Calculated properties

According to r²SCAN, In6AlP5As2 (R3m) has a calculated direct band gap of 0.855 eV.
At the SevenNet-0 (machine-learned potential) level, LiCa$_{4}$Al$_{3}$N$_{6}$ (Im$\bar{3}$m) shows a longitudinal sound velocity v$_{l}$ (polycrystalline) of 4.990 km/s, an aggregate shear-wave velocity V$_{S}$ of 2.525 km/s and a Debye temperature derived from elastic moduli of 333.9 K.
At the HSE level, potassium tetrabromopalladate(II) (I4/mmm) shows a calculated E$_{gap}$ of 2.8 eV. In experiments on K2PdBr4 (P4/mmm), the optical gap is 1.82 eV (single crystal, 8 K, optical absorption).
At the HSE level, SrMnCuP$_{2}$ (I$\bar{4}$m2) (remark: not the ground state; doubtful) shows a lowest ω$_{opt}$(Γ) (< 0 if imaginary) of 97.23 cm⁻¹.
According to PET-MAD-S 1.6 (machine-learned potential), Ga$_{2}$Al$_{2}$PN$_{3}$ (Pmm2) has a ΔH$_{f}$ of -0.8 eV per atom.
At the GGA-PBEsol level, rock salt lanthanum monoxide ((001)-plane biaxial strain: -3%) shows a ρ$_{0λ}$ within the basal plane of 8.185 10⁻¹⁶ Ω m², a c-axis resistivity–mean free path product of 8.669 10⁻¹⁶ Ω m², an E$_{strained}$ − E$_{unstrained}$ of 32.77 meV per atom and an avg. in-plane stress (+ = tension) of -11.54 GPa.
At the vdW-DF-cx level, Zr$_{2}$Sn$_{2}$PtS$_{10}$ (P$\bar{3}$m1) (at 1 GPa) shows a volume of 21 Å³/atom.
According to DFT-LDA, ordered Cs$_{0.5}$K$_{0.5}$HBr$_{2}$ (I422) has a calculated E$_{gap}$ of 4.3 eV.
At the BEEF-vdW level, ordered In$_{0.25}$Ga$_{0.25}$Al$_{0.5}$Sb$_{0.75}$As$_{0.25}$ (Cm) shows a lowest ω$_{opt}$(Γ) (< 0 if imaginary) of 56.67 cm⁻¹.
According to r²SCAN, SrCa3Rh6Mg2 (R3m) has a ΔH$_{f}$ of -0.4 eV per atom.
At the HSE level, Ag$_{2}$CuSiS$_{4}$ (I$\bar{4}$) (remark: without LO-TO splitting) shows a top zone-centre optical mode of 501 cm⁻¹.
According to r²SCAN, YInN$_{2}$ (I4$_{1}$/amd) has a bulk modulus K of 171 GPa.
According to r²SCAN, Be2PAt (I-42d) has a conduction-band effective mass of 0.36 m_e.
At the PET-OMat-S (machine-learned potential) level, L12 Pt$_{3}$Sn ((001)-plane biaxial strain: +2%) shows a volume of 17 Å³/atom. When unstrained Pt3Sn (Pm-3m) is measured, the volume is 16.00 Å³/atom (diffraction).
At the HSE level, Lu$_{3}$Y$_{2}$GaN$_{6}$ (P$\bar{6}$m2) (constrained to the Sc$_{3}$Y$_{2}$GaN$_{6}$ lattice) shows a calculated direct band gap of 2.302 eV.
At the HSE level, Rh$_{2}$Cu$_{3}$ (R$\bar{3}$m) (+1.5% biaxial strain in (0001), no Poisson relaxation) shows a DOS within ~0.2 eV of E$_{F}$ of 0.585 states/eV per atom, an E$_{strained}$ − E$_{unstrained}$ of 7.348 meV per atom and an avg. in-plane stress (+ = tension) of 5.859 GPa.
At the PET-OMAD-S (machine-learned potential) level, Mg$_{6}$Tl$_{2}$N (Fm$\bar{3}$m) shows a ΔH$_{f}$ of -0.3 eV per atom.
At the PET-OMat-S (machine-learned potential) level, CaC$_{2}$N$_{2}$Se$_{2}$ (C2/c) shows a lowest ω$_{opt}$(Γ) (< 0 if imaginary) of -61.07 cm⁻¹.
At the r²SCAN level, Ge$_{2}$N$_{2}$O (Cmc2$_{1}$) (+1.6% biaxial strain in (001), no Poisson relaxation) shows a lowest ω$_{opt}$(Γ) (< 0 if imaginary) of 144.6 cm⁻¹, a mean high-frequency relative permittivity of 3.832 and a polarization-averaged long-wavelength refractive index of 1.958. When Ge2N2O (phase not stated) is measured, the refractive index is 1.8 (film, GeO2 layer nitrided by long ammonia anneal).
According to r²SCAN, NiAg$_{4}$Sn (C2/m) (constrained to the PdAg$_{4}$Sn lattice) (remark: without LO-TO splitting) has a top zone-centre optical mode of 167 cm⁻¹.
At the HSEsol level, Ti4Zr4Bi3Sb (Amm2) shows a calculated E$_{gap}$ of 0.0 eV.
At the rVV10 level, ZrMo$_{2}$Se$_{8}$ (C2/m) shows a volume of 26 Å³/atom.
At the HSE level, AuPbAs (P3m1) (constrained to the AuSnAs lattice) (remark: without LO-TO splitting) shows a top zone-centre optical mode of 177 cm⁻¹.
According to GGA-PBEsol, Nb$_{2}$VIr (Ama2) has a ΔH$_{f}$ of -0.4 eV per atom.
At the optB88-vdW level, Zr$_{4}$CN$_{3}$ (Pmmm) shows a DOS within ~0.2 eV of E$_{F}$ of 0.328 states/eV per atom.
According to HSE, HfRhNiCu (Pmmm) (+1.6% biaxial strain in (001), no Poisson relaxation) has a calculated E$_{gap}$ of 0.0 eV.
At the N12 level, BaPdTe (I4$_{1}$md) shows a volume of 29 Å³/atom.
At the rigid-ion Morse (force field) level, A-gadolinium oxide ((10$\bar{1}$0)-plane biaxial strain: -2.4%) shows an E$_{strained}$ − E$_{unstrained}$ of -3.366 meV per atom and an avg. in-plane stress (+ = tension) of 1.186 GPa.
According to r2SCAN+rVV10, 2H-MoTe2 (P63/mmc) (+2% biaxial strain in the (0001) plane, other dimensions held) has an average nearest-neighbor distance ⟨d$_{NN}$⟩ of 2.740 Å, a shortest Mo–neighbor distance in the first coordination shell of 2.740 Å and a largest Mo–ligand distance in the first coordination shell of 2.740 Å.
According to GGA-PBEsol, BiGaO3 (Pcca) (-0.75% biaxial strain in the (010) plane) (remark: without LO-TO splitting) has a top zone-centre optical mode of 708 cm⁻¹.
At the HSE level, CuGaC$_{4}$N$_{4}$ (P$\bar{4}$3m) shows a calculated direct band gap of 4.766 eV.
At the AM05 level, Zr$_{3}$Nb$_{2}$MoN$_{6}$ (P3m1) shows a calculated E$_{gap}$ of 0.0 eV.